When germanium replacing gallium (GeGa) (site 2 of 2) in orthorhombic ordered Ga0.75Al0.25As in Pmm2 (substituted fraction x = 1/12) is calculated with DFT (PBE), the calculated maximum bandgap in the neighbourhood of the Fermi energy is 0.532 eV and the calculated energy separation between the highest filled and lowest empty states is 0.000 eV. In experiments on Ga0.75Al0.25As (alloy, F-43m), the band gap is 1.81 eV (film, 300 K, direct, reflectivity).
We ran r2SCAN+rVV10 on phosphorus replacing oxygen (PO) (2-fold site) in orthorhombic Al2O3 in Pnnm (8.33% P doping) (remark: doubtful) and found that its calculated maximum bandgap in the neighbourhood of the Fermi energy is 1.338 eV. When undoped Al2O3 (phase not stated) is measured, the band gap is 9.0 eV.
We ran DFT-LDA on monoclinic GaAl2N3 in Cm and found that its calculated maximum bandgap in the neighbourhood of the Fermi energy is 3.462 eV and its calculated energy separation between the highest filled and lowest empty states is 3.462 eV. In experiments on GaAl2N3 (alloy, P63mc), the band gap is 4.87 eV (film, optical transmittance and reflectance).
When trigonal MgCdZnO3 in P-3m1 is calculated with DFT (PBE), the calculated maximum bandgap in the neighbourhood of the Fermi energy is 0.679 eV and the calculated energy separation between the highest filled and lowest empty states is 0.679 eV.
We ran DFT (PBE) on the neutral yttrium self-interstitial (Y_i) in hexagonal YLuCl6 in P-6 (simulation box of 24 atoms) (remark: doubtful: the moment doesn't fit the electron count, so bands are partly filled on this k-mesh) and found that its calculated maximum bandgap in the neighbourhood of the Fermi energy is 3.827 eV and its calculated energy separation between the highest filled and lowest empty states is 0.000 eV.
When a neutral sulfur vacancy (VS) (site 2 of 3) in hexagonal ordered MoS1.5Se0.5 in P-6m2 (simulation box of 36 atoms) is calculated with rev-vdW-DF2, the calculated maximum bandgap in the neighbourhood of the Fermi energy is 0.205 eV and the calculated energy separation between the highest filled and lowest empty states is 0.205 eV. Experiment gives MoS1.5Se0.5 (alloy, P63/mmc) an optical gap of 1.79 eV (1 layer, photoluminescence).
When neutral aluminum on the gallium site (AlGa) (site 3 of 5) in triclinic Ga5AlAs6 in P1 (simulation box of 24 atoms) is calculated with WC, the calculated maximum bandgap in the neighbourhood of the Fermi energy is 0.728 eV and the calculated energy separation between the highest filled and lowest empty states is 0.728 eV.
When rock-salt GaN in Fm-3m is calculated with HSE06@PBE, the calculated maximum bandgap in the neighbourhood of the Fermi energy is 1.377 eV and the calculated energy separation between the highest filled and lowest empty states is 1.377 eV. In the lab, GaN (wurtzite, P63mc) shows a band gap of 3.4 eV (optical).